Calculated properties

At the r2SCAN, of the electrons alone, at long wavelengths level, AlNaGeO₄ (P6₃) shows a Δn of 0.001 and a refractive index of 1.614.
According to r2SCAN, of the electrons alone, at long wavelengths, BiB₃S₆ (P2₁/c) has a Δn of 0.498 and a refractive index of 2.324.
At the r2SCAN, of the electrons alone, at long wavelengths level, Hg2PdF4 (Immm) shows a Δn of 0.574 and a refractive index of 2.002.
At the r2SCAN, of the electrons alone, at long wavelengths level, VO2F (Cc) shows a Δn of 0.533 and a refractive index of 2.273.
According to HSE06, of the electrons alone, at long wavelengths, Pb₂BaF₆ (Immm) has a Δn of 0.005 and a refractive index of 1.649.
According to r2SCAN, of the electrons alone, Pb₂FeC₆N₆ (P-3) has a Δn of 0.102 and a refractive index of 1.999.
At the HSE06, of the electrons alone, at long wavelengths level, Sc₆Ca₂SrO₁₂ (P-3) shows a Δn of 0.038 and a refractive index of 1.976.
According to r2SCAN, of the electrons alone, at long wavelengths, MoSe₂ (P31m) has a Δn of 1.848 and a refractive index of 4.259. Experiment gives MoSe2 (2H, P63/mmc) a refractive index of 4.83 (at 750 nm, Kramers-Kronig reflectivity). Experiment gives MoSe2 (layered, uniaxial, P63/mmc) a size of the birefringence of 1.44 (at 1550 nm, optically negative, spectroscopic ellipsometry).
According to r2SCAN, of the electrons alone, at long wavelengths, HfCu₄S₄ (I-42m) has a Δn of 0.037 and a refractive index of 2.786.
According to r2SCAN, of the electrons alone, at long wavelengths, Ca₄KAs₃ (P4/mmm) has a Δn of 0.104 and a refractive index of 2.413.
At the r2SCAN, of the electrons alone, at long wavelengths level, CuNa₂SbBr₆ (R3) shows a Δn of 0.123 and a refractive index of 2.017.
According to r2SCAN, of the electrons alone, at long wavelengths, sulvanite-type TaCu₃Te₄ has a Δn of 0.000 and a refractive index of 2.977.
According to r2SCAN, of the electrons alone, at long wavelengths, CaCl₂O₄ (Ccce) has a Δn of 0.090 and a refractive index of 1.750.
According to r2SCAN, of the electrons alone, at long wavelengths, NaKCl₂ (I4₁/amd) has a Δn of 0.006 and a refractive index of 1.531.
According to r2SCAN, of the electrons alone, at long wavelengths, CdCa₂P₂ (Cmc2₁) has a Δn of 0.063 and a refractive index of 2.891.
At the r2SCAN, of the electrons alone, at long wavelengths level, BaGa2SiS6 (P1) shows a Δn of 0.064 and a refractive index of 2.280.